DFT results

With DD-r²SCANH, we obtain for ordered Rb0.5K0.5CO [Cmcm] (+3% uniaxial strain along [010]) a theoretical band gap of 5.10 eV.
Calculations on ordered Cd0.2Hg0.2Zn0.6Se [R3m] with MACE-MPA-0 (machine-learned potential) (remark: without LO-TO splitting) yield a highest zone-center phonon frequency of 219 cm-1.
With r²SCAN, we obtain for CaPb2Te3 [Immm] (+0.5% uniaxial strain along [010]) a mean electron effective mass of 0.17 m_e.
With PBEsol+DMFT, we obtain for AlCrRh4Ga2 [P4/mmm] a theoretical band gap of 0.00 eV.
With PET-OMat-S (machine-learned potential), we obtain for ordered Al2Sn0.5Si0.5S [I-4] a formation energy of -0.31 eV/atom.
Calculations on Ti5Nb [Amm2] with rSCAN yield a density of states within about 0.2 eV of the Fermi level of 1.199 states/eV per atom.
With GGA-PBEsol, we obtain for Sc7Ge2Te2 [Imm2] a density of states within about 0.4 eV of the Fermi level of 1.023 states/eV per atom.
With rev-vdW-DF2, we obtain for AsSe [P21/c] (+1% uniaxial strain along [010]) a theoretical smallest direct gap of 1.109 eV.
Calculations on NO2 [P-1] (at 4.5 GPa) with HSE06+D3 yield a theoretical smallest direct gap of 3.922 eV.
Calculations on BaCaSnO4 [Cmc21] with r²SCAN yield a mean electron effective mass of 0.43 m_e.
With WC, we obtain for Zr2Si [P63/mmc] a density of states within about 0.2 eV of the Fermi level of 0.415 states/eV per atom.
With r²SCAN+rVV10, we obtain for V6MnCo [Cmmm] (+0.75% biaxial strain in the (010) plane) a density of states within about 0.4 eV of the Fermi level of 0.855 states/eV per atom, an energy relative to the unstrained cell of 1.941 meV/atom and a mean in-plane stress, positive in tension of 3.325 GPa.
Calculations on CsAuSe2 [P4/mbm] (at 1 GPa) with AK13 (remark: doubtful) yield a hole mass (harmonic mean over directions) of 1.480 m_e.
Calculations on ScGaAl2O6 [P-3m1] (+1.5% uniaxial strain along [0001]) with GGA-PBEsol yield an energy relative to the unstrained cell of 1.771 meV/atom and a uniaxial stress, positive in tension of 4.067 GPa.
With LDA, we obtain for Co5Pt4 [I4/mmm] a density of states within about 0.2 eV of the Fermi level of 1.075 states/eV per atom, a spin polarisation near the Fermi level of -55.24 % and a largest spin moment on one atom of 1.876 μB.
With GGA-PBEsol, we obtain for Fe4Co2PdNi [P4mm] (+1% uniaxial strain along [110]) a lattice constant a of 2.686 Å, a lattice constant c of 12.81 Å, a density of 9.096 g/cm³, a mean distance to the nearest neighbour of 2.448 Å, a shortest distance from Co to its first shell of neighbours of 2.381 Å and a longest distance from Co to its first shell of neighbours of 2.909 Å.
Calculations on MnPd2Al4 [R-3m] (spins ferromagnetic) with HSE yield a theoretical band gap of 0.00 eV.
Calculations on ordered AgAl0.5Ga0.5O2 [R-3m] with r²SCAN+D3(BJ)-ATM yield a volume of 11.4 Å³/atom.
With r²SCAN, we obtain for Fe2Co2Ni5Au3 [Cm] a volume of 12.7 Å³/atom.
With r²SCAN, we obtain for Na3NO3Se [R3c] (on the lattice of Ag3NO3Se) a theoretical band gap of 3.02 eV.
Measurements on SnO2 (P42/mnm) find a band gap of 3.8 eV (rutile, powder, UV-vis-NIR diffuse reflectance). Calculations on rutile SnO2 [P42/mnm] with r²SCAN yield a theoretical smallest direct gap of 1.768 eV.
Calculations on HfZr2S3Te3 [Cm] (at 1.5 GPa) with r²SCAN+D3(BJ) yield a theoretical band gap of 0.00 eV.
With HISS, we obtain for KCrF6 [R-3] (spins parallel) a largest spin moment on one atom of 0.856 μB.
With GGA-PBEsol, we obtain for ordered K0.75Na0.25NbO3 [Im-3m] (-1.2% biaxial strain in the (111) plane) a volume of 12.4 Å³/atom.
With MACE-MPA-0 (machine-learned potential), we obtain for Y4InGaN2 [P-6m2] a lowest optical phonon at the zone centre (negative if imaginary) of 52.65 cm⁻¹.
With HSE, we obtain for CsBH2F2 [P-4m2] (Pmm2 order with 0% unlike pairs) a formation energy of -1.80 eV/atom.
With r²SCANh, we obtain for ordered LiCNSe0.5S0.5 [P1] (P1 order with 56% unlike pairs) (remark: doubtful: it includes the strain energy of another functional's geometry) an energy relative to the Pm order of -0.293 meV/atom.
Calculations on TaNbC2 [P-3m1] (at 16 GPa) with LDA yield a theoretical band gap of 0.00 eV.
With GGA-PBEsol, we obtain for ZrRuFeSn [F-43m] (on the lattice of ZrRuFeGe) a bulk modulus of 304 GPa.
With HSE, we obtain for DySH [P-6m2] a net magnetic moment of 1.67 μB/atom.
Calculations on Mn2FeAl3 [P4/mmm] (-1% biaxial strain in the (001) plane) with PET-OMat-S (machine-learned potential) yield an energy relative to the unstrained cell of 0.388 meV/atom and a mean in-plane stress, positive in tension of -0.478 GPa.
Calculations on Ti5Mo4Ir [P4/mmm] with LDA yield a volume of 14.8 Å³/atom.